Simulation summary

Compound & Space group & System & experiment & Theory & Remark & Result \\
\hline
AuInSeTe & R3m & (11$\bar{2}$0) surface plane, 9.1 Å thick layer & - & PET-OMat-S (machine-learned potential) & - & surface energy σ 0.1 J/m² \\
CGeSi$_2$ & R3m & (11$\bar{2}$0) surface plane, 8.4 Å thick layer & - & revPBE & doubtful & DOS within ~0.2 eV of E$_F$ 0.287 states/eV per atom \\
SnGeBi4Te8 & C2/m & sheet, 1 layer & - & DFT (LDA) & - & harmonic average of the effective mass of holes over crystal directions 0.615 m_e \\
Mg2Ag & I4/mmm & - & - & DFT-r2SCAN & doubtful: the k-mesh, or the interpolation on it, may be too coarse & unit-cell parameter a 3.375 angstrom; c 10.13 angstrom \\
Sr2PbO4-type Cd$_2$O$_4$Sn & - & (010) surface plane, 14.9 Å thick layer & - & DFT-PBEsol & - & calculated band gap 0.5 eV \\
TiCl3 & - & Pb substituting for Ti in a sheet, 1 in 8 & - & AM05 & - & total spin magnetic moment of the cell 6 μB; maximum local spin moment 0.873 μB \\
baddeleyite-type NOTa & - & - & - & DFT (LDA) & - & smallest interatomic separation 1.998 angstrom \\
B-O$_5$Ta$_2$ & C2/c & (001) surface plane, 5.4 Å thick layer & - & DFT-r2SCAN & - & average nearest-neighbor distance 1.829 angstrom; vertical distance between the film's topmost and bottommost nuclei 5.205 angstrom; smallest interatomic separation 1.737 angstrom \\
diamond cubic Si & Fd-3m & - & volume = 20.02 Å³/atom (298 K, diffraction) & PET-OMAD-S (machine-learned potential) & - & volume 20 Å^3/atom \\
CaIrSi$_3$ & I4mm & - & a = 4.196 Å (298 K, powder X-ray diffraction) & DFT-PBE & - & unit-cell parameter a 4.218 angstrom; c 9.891 angstrom \\
wurtzite HgTe & - & (11$\bar{2}$0) surface plane, 11.5 Å thick layer & - & r²SCAN+rVV10 & doubtful: it includes the strain energy of another functional's geometry & surface energy σ 0.2 J/m² \\
GeNaO$_5$Ta & C2/c & - & volume = 12.88 Å³/atom (295 K, diffraction) & DFT-PBEsol & - & volume 13 Å^3/atom \\
Pb4SnSe4Te & R3m & (11-20) surface, 6.5 Å film & - & DFT-PBEsol & - & average nearest-neighbor distance 2.772 angstrom; vertical distance between the film's topmost and bottommost nuclei 4.442 angstrom; smallest interatomic separation 2.554 angstrom \\
D019 Co$_3$W & - & (0001) surface plane, 6.1 Å thick layer & - & EAM (force field) & - & surface energy σ 2.0 J/m² \\
B2NP & R3m & (11-20) surface, 7.3 Å film & - & optB88-vdW & - & calculated direct gap E$_g$,dir 1.051 eV \\
tetragonal O$_3$PbTi & P4mm & biaxially strained by +2% in the (001) plane & - & B3LYP & - & calculated largest E$_g$ near the Fermi energy 3.280 eV; calculated E$_{LUMO}$ − E$_{HOMO}$ 3.280 eV \\
wurtzite-derived β-CuGaO$_2$ & - & (100) surface plane, 5.3 Å thick layer & - & BLYP & - & ionization potential (IP) 4.6 eV \\
O$_3$PbSe & P2$_1$/m & (001) surface plane, 12.8 Å thick layer & - & DFT-PBEsol & doubtful: it includes the strain energy of another functional's geometry & surface energy σ 0.2 J/m² \\
Ba$_2$Hf$_3$O$_9$Sr & Cmmm & - & - & PBEsol+U & - & volume 14 Å^3/atom \\
BiSb$_3$Se$_2$Te$_4$ & Cm & (010) surface plane, 6.3 Å thick layer & - & DFT-PBEsol & - & average nearest-neighbor distance 2.772 angstrom; vertical distance between the film's topmost and bottommost nuclei 4.762 angstrom; smallest interatomic separation 2.581 angstrom \\
AuCdSn$_2$ & P$\bar{3}$m1 & neutral hydrogen interstitial defect ($\mathrm{H_{i}}$), 36 atoms per supercell, pure elements as reference & - & DFT (LDA) & doubtful: it includes the strain energy of another functional's geometry & defect formation energy 0.3 eV \\
scotlandite (O$_3$PbS) & - & (010) surface plane, 8.1 Å thick layer & - & LAK & doubtful: it includes the strain energy of another functional's geometry & surface energy σ 0.6 J/m² \\
CsRbAu2Se2 & - & (010) film, about 11 Å thick (on the ordered crystal's own axes) & - & HSE06@PBE & - & calculated band gap 2.4 eV \\
In4P3As & R3m & neutral In-on-P antisite (site 1 of 3), 32-atom cell & - & DFT-PBE & - & average outward displacement of the defect's nearest neighbors 0.176 angstrom; maximum change in position of a host atom 0.242 angstrom \\
ordered Ga$_{0.5}$Al$_{1.5}$O$_3$ & R3 & gallium-site zinc (ZnGa), substitution level 1/4 & Ga0.5Al1.5O3 (alloy, R-3c): band gap = 7.88 eV (film, XPS energy-loss onset) & DFT-HSE06 & - & calculated largest E$_g$ near the Fermi energy 6.086 eV; calculated E$_{LUMO}$ − E$_{HOMO}$ 0.000 eV; total spin magnetic moment of the cell 1 μB; maximum local spin moment 0.109 μB \\
ordered Sn$_{0.5}$Si$_{0.5}$O$_2$ & P2 & oxygen-site nitrogen (NO) (site 2 of 6), doped with 8.33% nitrogen & - & DFT-PBE & doubtful & maximum local spin moment 0.541 μB \\
MoN$_2$Ru & P6$_3$/mmc & neutral ruthenium monovacancy (VRu), 32 atoms/cell & - & DFT (LDA) & - & DOS within ~0.4 eV of E$_F$ 0.638 states/eV per atom \\
Al$_4$Sr & - & (100) film, thickness t ≈ 11 Å & - & DFT-PBEsol & - & DOS within ~0.2 eV of E$_F$ 0.390 states/eV per atom \\
HfMo2 & Fd-3m & Ti substituting for Hf, 1 in 8 & - & DFT-PBEsol & - & substitution energy 0.6 eV \\
GeSi$_2$ & Imm2 & neutral hydrogen interstitial defect ($\mathrm{H_{i}}$), 30-site supercell, μ_Si at the Si-rich limit & - & DFT-PBEsol & - & defect formation energy 1.4 eV \\
MgS & P3m1 & neutral Mg vacancy (site 3 of 8), 64-atom cell & - & DFT-r2SCAN & - & average outward displacement of the defect's nearest neighbors 0.223 angstrom; maximum change in position of a host atom 0.321 angstrom \\
Hf4C3N & Pm-3m & Y substituting for Hf (next to 4 C and 2 N), 25% Y & - & DFT-r2SCAN & - & DOS within ~0.4 eV of E$_F$ 0.121 states/eV per atom \\